Calculated properties

formula  symmetry  system  method  remark  result  measured
ordered Ga₀.₅Al₀.₅P(11-20) slab  R3m, #160  3.9 Å film  HSE06@PBE  -  electron affinity χ 3.48 eV  -
BaSeS  Cc  (010) surface, 4.9 Å film  PBE0@PBE  -  computed band gap Eg 3.50 eV  -
CoFe  Cmme  (110) surface, 9.1 Å film  GGA-PBEsol  -  net spin moment 2.10 μB/atom  -
Si₆ON₇  P1, #1  far pair  GGA-PBEsol  doubtful: it includes the strain energy of another functional's geometry  energy of the pair relative to the two isolated defects -2.055 eV  -
gallium aluminum nitride (GaAl₂N₃)  Cm, #8  -  HSE06@PBE  -  computed band gap Eg 4.66 eV  GaAl2N3 (alloy, P63mc): band gap 4.87 eV (film, optical transmittance and reflectance)
yttrium scandium niobium oxide (Y₂ScNbO₇)  Cm, #8  (010)-oriented surface, 4.8 Å film  GGA-PBE  -  computed band gap Eg 3.19 eV  -
intermetallic CoPtNi(110) slab  I4mm, #107  7.4 Å film  GGA-PBEsol  -  electronic DOS in a window of about ±0.2 eV centered on the Fermi energy 1.229 states/eV per atom; spin polarization near EF -60.27 %; maximum site-projected spin moment 1.948 μB  -
zinc telluride (ZnTe)  -  (110)-oriented surface, 17.2 Å film  GGA-PBEsol  -  γ_surf 0.34 J/m²  surface energy 0.56 J/m² ((110) face, fracture energy, fracture experiments)
GaAl₂P₂As(100) slab  Imm2, #44  11.7 Å film  GGA-PBEsol  -  electron affinity χ 4.42 eV  -
calcium fluoride (CaF₂)  -  (010) film, about 8 Å thick, with Cl for the outermost F  GGA-PBE  -  computed smallest valence-to-conduction band gap at the same k-point 3.469 eV  -
Bi₄Sb₄Se₃STe₈  -  sheet  SevenNet-0+D3(BJ) (machine-learned potential)  doubtful: the cell and its end members may not have kept one structure  E_mix (reference: BiSbSeTe₂ and BiSbSTe₂ sheets of the same type) 0.101 meV atom⁻¹  -
ordered Hf₀.₅Ti₀.₅Si₂  F222, #22  -  GGA-PBEsol  -  formation energy from the elements -0.62 eV per atom  -